{"formula": "thallium(I) hexafluoroantimonate", "sg": "R-3, no. 148", "xc": "HSEsol", "theoretical band gap Eg [eV]": 5.29}
{"formula": "Sc6TeSe", "sg": "Amm2", "xc": "HSE06", "theoretical band gap Eg [eV]": 0.00}
{"formula": "rutile titania", "sg": "P42/mnm, no. 136", "xc": "evGW0@r²SCAN", "theoretical band gap Eg [eV]": 3.50, "experiment": "band gap = 3.02 eV (rutile, direct)"}
{"formula": "TiAs4", "sg": "Cmmm, no. 65", "xc": "HISS+SOC", "theoretical band gap Eg [eV]": 0.00}
{"formula": "K2NiF4-type dicalcium germanate", "sg": "I4/mmm, no. 139", "case": "under biaxial strain of +1.5% in the (100) plane", "xc": "HSE06", "theoretical band gap Eg [eV]": 4.88}
{"formula": "SnGe3Si10", "sg": "R3m, no. 160", "xc": "vdW-DF2", "theoretical band gap Eg [eV]": 0.00}
{"formula": "Au3InSbBi", "sg": "P21/m, no. 11", "xc": "HSE06", "theoretical band gap Eg [eV]": 0.00}
{"formula": "ScPt5Sb", "sg": "P4/mmm", "case": "+3.6% uniaxial strain along [100], other dimensions held", "xc": "HSE06", "theoretical band gap Eg [eV]": 0.00}
{"formula": "ordered Mg0.75Zn0.25O", "sg": "Cmmm, no. 65", "xc": "HSE06", "theoretical band gap Eg [eV]": 5.29}
{"formula": "NpAsTe", "sg": "P4/nmm", "case": "+3% uniaxial strain along [001]", "xc": "HSE06", "theoretical band gap Eg [eV]": 0.00}
{"formula": "Hf3PtS4Te4", "sg": "P2/m, no. 10", "xc": "rev-vdW-DF2", "theoretical band gap Eg [eV]": 0.00}
{"formula": "Nb2Rh", "sg": "Fmmm, no. 69", "xc": "HISS", "theoretical band gap Eg [eV]": 0.00}
{"formula": "Co3P2O8", "sg": "P-1, no. 2", "xc": "PBEsol", "remark": "doubtful: the gap is so narrow that the bands may be crossed or inverted", "theoretical band gap Eg [eV]": 0.12}
{"formula": "TiSi2-type RuAl2", "case": "under biaxial strain of +2% in the (001) plane, other dimensions fixed", "xc": "r2SCAN", "theoretical band gap Eg [eV]": 0.23, "experiment": "unstrained RuAl2 (Fddd): band gap = 0.3 eV (polycrystal, 95% dense, Arrhenius fit of resistivity above 500 K)"}
{"formula": "C6H22Br4N2Sn", "sg": "P-1, no. 2", "case": "external pressure of 3 GPa", "xc": "LDA", "theoretical band gap Eg [eV]": 4.00}
{"formula": "SrSn2NiF8", "sg": "P2/m, no. 10", "xc": "PBEsol", "theoretical band gap Eg [eV]": 1.12}
{"formula": "Ca2MnI6", "sg": "P-31m, no. 162", "case": "external pressure of 1 GPa", "xc": "HSE06", "theoretical band gap Eg [eV]": 4.00}
{"formula": "FePt4Zn", "sg": "P4/mmm, no. 123", "case": "under biaxial strain of -4.5% in the (001) plane, other dimensions fixed", "xc": "PBEsol+DMFT", "theoretical band gap Eg [eV]": 0.00}
{"formula": "KYIn2Cl6", "sg": "R3", "xc": "r²SCAN-L", "theoretical band gap Eg [eV]": 3.99}
{"formula": "NiAs-type VS", "sg": "P63/mmc", "case": "at 10 GPa", "xc": "AM05", "theoretical band gap Eg [eV]": 0.00}
{"formula": "Ba3P2O2S6", "sg": "P-3m1", "xc": "HSE06", "theoretical band gap Eg [eV]": 3.15}
{"formula": "MoTiSSe3", "sg": "Pm, no. 6", "xc": "HSE06", "theoretical band gap Eg [eV]": 0.00}
{"formula": "Cd2OSe", "sg": "P4/nmm, no. 129", "xc": "PBEsol", "theoretical band gap Eg [eV]": 0.00}
{"formula": "lead ferrotantalate", "sg": "Pmm2, no. 25", "case": "uniaxial [001] strain of +2%", "xc": "HSE12s", "remark": "not the ground state", "theoretical band gap Eg [eV]": 2.93}